Computed values

(AlN)_3(GaN)_1(AlN)_2(GaN)_1(AlN)_1 stack between GaN and Ti (ε = −2.4%, In in channel layer 3)
functional: our DFT code (PBE)
remark: planes in order from the GaN
sheet carrier density: 13.6 10¹²/cm²
mean value of the barrier height: 1.47 eV
2DEG depth z<sub>2DEG</sub>: 5.99 Å
energy splitting between quantized subbands: 1.15 eV

Fe<sub>4</sub>IrRe in No. 65
functional: DFT (r2SCAN)
V/N: 12.6 Å³ per atom

Ag<sub>2</sub>KSi<sub>2</sub> in No. 139, (101)-oriented surface
functional: DFT-PBE
E<sub>surf</sub>: 0.43 J m⁻²

CaTe in No. 194
functional: DFT (r2SCAN)
total magnetic moment per atom: 0.00 μB per atom

In<sub>4</sub>Ni in No. 65
functional: DFT (r2SCAN)
calculated energy band gap: 0.00 eV

half-Heusler NiSbZn
functional: DFT (r2SCAN)
calculated energy band gap: 0.00 eV

defect chalcopyrite Al<sub>2</sub>Se<sub>4</sub>Zn
functional: hybrid DFT (HSE06)
calculated direct band gap: 3.36 eV
observed: band gap 3.52 eV (13 K, optical energy gap)

OsScSi in No. 189, (11-21)-oriented surface
functional: RPBE
RPBE adsorption energy of N: -0.93 eV

Ba<sub>4</sub>BeP<sub>4</sub>Zn in No. 23, (100)-oriented surface
functional: HSE06, with the vacuum from r2SCAN+rVV10
ionization potential from the HSE06 hybrid functional: 2.66 eV
electron affinity χ calculated with HSE06: 1.50 eV

Dy<sub>5</sub>Pd<sub>2</sub>Tl in No. 140
functional: DFT (r2SCAN)
remark: 4f moments left out; the magnetic order is undecided
total magnetic moment per atom: 0.09 μB per atom

GaSb containing 10^19 Cd atoms/cm³, grown at 400 °C and anion richness 0.8 (0 = anion-poor, 1 = anion-rich)
functional: VASP (PBEsol with hybrid band edges)
remark: in holes, at the solubility limit
log10 doping limit (cm⁻³): 19.38

F<sub>6</sub>MgPt in No. 148
functional: DFT (r2SCAN)
calculated direct band gap: 3.03 eV

Se<sub>3</sub>Ta<sub>2</sub> in No. 160
functional: r2SCAN+rVV10
crystallographic density D<sub>x</sub>: 9.91 g cm⁻³
energy of cohesion: 5.84 eV per atom
DOS at the Fermi level: 0.206 per eV per atom
observed: Se3Ta2 (Mo2S3 type, P21/m): density 10.04 g/cm³ (X-ray density, X-ray diffraction)

Pd overlayer on Rh/Ir(111) (−2% applied strain)
functional: RPBE
d-band center: -2.21 eV
lowest energy of exchange with the subsurface layer: 0.64 eV
vertical distance of OH above the scaling line: 0.15 eV

schafarzikite-type MgO<sub>4</sub>Sb<sub>2</sub>
functional: DFT (r2SCAN)
crystallographic density D<sub>x</sub>: 5.11 g cm⁻³
E<sub>compound</sub> − E<sub>competing</sub> phases: -53 meV per atom
energy of cohesion: 4.51 eV per atom
observed: density 5.09 g/cm³

cubic K<sub>3</sub>Sb, interstitial H atom (H<sub>i</sub>)
functional: r2SCAN+rVV10, against HSE06's band edges
ionisation energy of the defect's deepest level with respect to the closer band edge: 0.46 eV
donor level below the CBM: 0.46 eV
acceptor level of interstitial hydrogen above the valence-band maximum: 1.00 eV

Ag2ZrCl6 in P-31m, ion: Ag, by: vacancy
functional: the learned potential PET-MAD (on structures that it relaxed and DFT didn't)
E<sub>m</sub> for Ag vacancy migration (ML potential): 0.29 eV
MLIP migration energy for three-dimensional vacancy-mediated Ag diffusion: 0.34 eV

LaNi4In in Cmmm
functional: DFT (r2SCAN)
ΔE<sub>f</sub>: -0.28 eV per atom

HgS<sub>4</sub>Y<sub>2</sub> in No. 2, (001)-oriented surface
functional: r2SCAN+rVV10
ionisation energy: 6.52 eV

BGeNb in No. 63
functional: r2SCAN+rVV10
V/N: 12.5 Å³ per atom

CoCuGe in No. 129, (001)-oriented surface
functional: RPBE
RPBE adsorption energy of C: 4.01 eV
RPBE adsorption energy of CH<sub>3</sub>: 1.01 eV
C adsorption energy minus CH<sub>3</sub> adsorption energy (RPBE): 2.99 eV

C<sub>5</sub>HfTa<sub>4</sub> in No. 87
functional: DFT (r2SCAN)
V/N: 11.3 Å³ per atom

hexagonal NaAs4O6Br in No. 191
functional: optB86b-vdW
crystallographic density D<sub>x</sub>: 3.95 g cm⁻³
E<sub>compound</sub> − E<sub>competing</sub> phases: 35 meV per atom

rock-salt SbY in No. 225
functional: DFT-PBE
total magnetic moment per atom: 0.00 μB per atom